When N<sub>2</sub>Te<sub>3</sub>O in Cc is calculated with HLE17, the computed band gap is 0.00 eV.
We ran PBEsol+DMFT on RuNi<sub>8</sub> in I4/mmm and found that its largest persistent d-electron local moment in the paramagnet is 0.474 Bohr magnetons, its highest instantaneous on-site magnetic moment of the d electrons is 1.593 Bohr magnetons and its quasi-particle mass in units of the bare band mass is 1.889.
When KAgCdSeS in P-1 is calculated with WC (remark: doubtful: it relaxed to a cell whose proportions differ from the given one's by over 8%), the enthalpy of formation is -0.68 eV per atom.
When Pd<sub>5</sub>Cd in Cmmm is calculated with PET-OMat-S (machine-learned potential) (remark: without LO-TO splitting), the highest-frequency Γ mode without LO–TO splitting is 194 cm^-1.
When CaGaP in P4/nmm is calculated with MS-B86bl, the V/N is 24.0 Å³ per atom.
We ran r2SCAN+D3(BJ) on InSbSe<sub>3</sub> in Cmc2<sub>1</sub> and found that its hole conductivity effective mass (directional harmonic mean) is 0.440 m0.
When VAu<sub>7</sub> in Fm-3m is calculated with r2SCAN, the V/N is 17.4 Å³ per atom.
When ordered Mg<sub>0.5</sub>Cd<sub>0.5</sub>O in R-3m is calculated with LDA, the computed band gap is 1.36 eV.
We ran HSE06 on Bi<sub>4</sub>S<sub>3</sub>O<sub>4</sub> in Amm2 and found that its enthalpy of formation is -0.78 eV per atom.
When CaCo<sub>2</sub>O<sub>6</sub> in P-31m (+0.75% uniaxial strain along [11-20]) is calculated with r2SCAN (remark: doubtful: the cells may differ in a second way, such as a distortion that only some of them made, so their differences needn't come from the stated change), the frequency of the lowest Γ-point optical mode (negative values denote imaginary frequencies) is -323.1 cm^-1.
When Al<sub>3</sub>P<sub>2</sub>As in I-4m2 (+0.5% biaxial strain in the (001) plane) is calculated with LDA, the strain energy per atom is 0.403 meV per atom and the mean in-plane stress σ<sub>∥</sub> (positive = tensile) is 0.607 GPa.
When antifluorite Rb<sub>2</sub>S is calculated with PBEsol, the V/N is 37.6 Å³ per atom. As measured, Rb2S (Fm-3m) has a volume of 37.31 Å³/atom (diffraction).
When Hf<sub>2</sub>Sn in P6<sub>3</sub>/mmc is calculated with r2SCAN, the computed band gap is 0.00 eV.
When ZrAuIn<sub>2</sub> in P4/mmm is calculated with LDA (remark: without LO-TO splitting), the highest-frequency Γ mode without LO–TO splitting is 207 cm^-1.
We ran SOGGA on Y3Au2In in P4/mmm and found that its V/N is 23.2 Å³ per atom.
When gamma′-Ni<sub>3</sub>Al in Pm-3m is calculated with revTPSS, the density of states N(E) averaged over approximately E<sub>F</sub> ± 0.2 eV is 0.714 states/eV per atom, the Fermi velocity averaged over the Fermi surface is 2.710 10⁵ m/s, the spin polarization around the Fermi energy is -55.95 % and the highest spin magnetic moment among all atomic sites is 0.290 Bohr magnetons. Experimentally, it has an ordered moment of 0.075 μB (cubic Cu3Au type (L1_2), for Ni, magnetisation).
When BeZnS2 in R3m (-0.8% biaxial strain in the (0001) plane) is calculated with r2SCAN-L, the computed smallest valence-to-conduction band gap at the same k-point is 3.555 eV.
When SrZnCdF<sub>6</sub> in P312 (+2% biaxial strain in the (0001) plane) is calculated with r2SCAN, the static dielectric constant is 8.5.
We ran MN12-L on CdZn<sub>2</sub>S<sub>3</sub> in I-4m2 (+1.5% biaxial strain in the (001) plane) and found that its computed band gap is 1.99 eV.
When Ag2HgSiS4 in I-42m is calculated with HSE06, the enthalpy of formation is -0.44 eV per atom.
We ran HSE06 on In<sub>4</sub>AsPSb<sub>2</sub> in I-4 and found that its V/N is 30.8 Å³ per atom.
We ran PBEsol on TlS<sub>3</sub>Cl in R3m and found that its C<sub>11</sub> is -44.85 GPa, its C<sub>12</sub> is 109.6 GPa, its C<sub>13</sub> is 7.81 GPa, its C<sub>33</sub> is 55.78 GPa and its C<sub>44</sub> is -0.89 GPa.
We ran r2SCAN on NaAgSeTe<sub>2</sub> in C2/c and found that its Na–neighbour distance averaged over the 16 closest atoms is 3.877 angstrom.
When TaRh in Cmcm is calculated with r2SCAN, the density of states N(E) averaged over approximately E<sub>F</sub> ± 0.2 eV is 0.671 states/eV per atom, the Fermi velocity averaged over the Fermi surface is 3.882 10⁵ m/s, the direction-averaged Drude plasma frequency is 4.530 eV, the (ρλ)_avg over directions is 11.61 10⁻¹⁶ Ω m² and the ΔE relative to P4/mmm is 18.77 meV per atom.
When MgNiO<sub>2</sub> in P4/mmm is calculated with RPA@r2SCAN, the enthalpy of formation is -2.07 eV per atom.
We ran HSE06 on SrMg2N2 in P-3m1 and found that its computed band gap is 2.87 eV.
When HfTiGe<sub>2</sub>O<sub>8</sub> in Pmmm is calculated with PBEsol, the V/N is 10.5 Å³ per atom.
When Ta2Si in I4/mcm (-1.2% biaxial strain in the (110) plane) is calculated with r2SCAN, the frequency of the lowest Γ-point optical mode (negative values denote imaginary frequencies) is 117.0 cm^-1.
When LaRh<sub>2</sub>Zn<sub>3</sub> in P6/mmm (+2% uniaxial strain along [1-100]) is calculated with PET-MAD-S 1.6 (machine-learned potential), the strain energy per atom is 1.219 meV per atom and the uniaxial normal stress (compression negative) is 1.137 GPa.
We ran PET-OMat-S (machine-learned potential) on AlZr<sub>3</sub> in P-6m2 and found that its V/N is 21.9 Å³ per atom. Experiment gives AlZr3 (Pm-3m) a volume of 21.18 Å³/atom (diffraction).
When BaNiSn<sub>2</sub> in R-3m is calculated with PBEsol, the elastic-constant Debye temperature T<sub>D</sub> is 237.9 K.
We ran TM on BaRhGa3 in I4mm and found that its density of states N(E) averaged over approximately E<sub>F</sub> ± 0.2 eV is 0.584 states/eV per atom.